Calculated properties

We ran G0W0 with spin-orbit coupling on tetragonal ordered Mg0.5Zn0.5SiP2 (I-4, #82) and found that its computed VBM–CBM gap is 2.2 eV.

We ran r2SCAN+rVV10 on padmaite (BiPdSe) and found that its computed VBM–CBM gap is 0.0 eV. In the lab, BiPdSe (P213) shows a band gap of 0 eV (a metal, no gap).

When rhombohedral GaGeTe (R-3m, #166) is calculated with HSE06, the computed VBM–CBM gap is 0.9 eV.

We ran HSE06 on monoclinic Sr2ZnTeO6 (C2/m, #12) and found that its computed VBM–CBM gap is 3.5 eV. In the lab, Sr2ZnTeO6 (C2/m) shows a band gap of 4.14 eV (powder, 298 K, diffuse reflectance).

We ran HSE06 on monoclinic Ba3Bi2Se6 (C2/m, #12) and found that its computed VBM–CBM gap is 1.6 eV.

We ran HSE06 on InHf3N2 (P63/mmc) and found that its computed VBM–CBM gap is 0.0 eV.

We ran HSE06 on trigonal ZnGa3ON3 (P3m1, #156) and found that its computed VBM–CBM gap is 2.7 eV.

We ran HSE06 on triclinic Mg2Zr5O12 (P-1, #2) and found that its computed VBM–CBM gap is 5.7 eV.

We ran HSE06 on rhombohedral BiInS2 (R-3m, #166) and found that its computed VBM–CBM gap is 0.2 eV.

When Zn16Nb7AsN24 (Pm) is calculated with r2SCANh, the computed VBM–CBM gap is 3.1 eV.

We ran HSE06 on monoclinic InGa2Te3 (C2/m, #12) and found that its computed VBM–CBM gap is 1.4 eV.

When monoclinic Sc2GeTe4 (C2/m, #12) is calculated with r2SCAN, the computed VBM–CBM gap is 0.5 eV.